Computed values

SrFeAlSe4 in P4/nbm, tetragonal was studied in MACE-MPA-0 (machine-learned potential), where its volume equals 27 Å³/atom.

Experimentally, BaAg2SnSe4 (I222) has a volume of 27.81 Å³/atom (298 K, diffraction). Within PBEsol, BaAg2SnSe4 in I-42m, tetragonal is found to have a volume of 27 Å³/atom.

Ag2In2STe3 in C2, monoclinic (at 1.5 GPa) was studied in MACE-MPA-0 (machine-learned potential), where its volume equals 31 Å³/atom.

Within MACE-MPA-0 (machine-learned potential), Ti2MnIn in P4/mmm (at 4 GPa) (remark: doubtful: it relaxed to a cell whose proportions differ from the given one's by over 8%) is found to have a volume of 16 Å³/atom.

Within HSE06, scandium digermanide (ScGe2) in Cmcm, orthorhombic (-2.4% biaxial strain in the (001) plane) is found to have a volume of 18 Å³/atom.

Mg2STe in I-42d was studied in HSE06, where its volume equals 28 Å³/atom.

Within r2SCAN, MgSnCl6 in R-3, rhombohedral is found to have a volume of 24 Å³/atom.

Within PET-MAD-S 1.6 (machine-learned potential), Hf2IrPtCu2Al2 in Pmmm, orthorhombic is found to have a volume of 16 Å³/atom.

Within r2SCAN, CuMn2InS4 in I-42m is found to have a volume of 21 Å³/atom.

Within MACE-MPA-0 (machine-learned potential), SrZnAsH in R-3m, rhombohedral is found to have a volume of 20 Å³/atom.

A15 V3Co (-1% biaxial strain in the (110) plane) was studied in PBEsol, where its volume equals 12 Å³/atom.

MoW6 in C2/m, monoclinic (at 12 GPa) was studied in EAM (force field), where its volume equals 15 Å³/atom.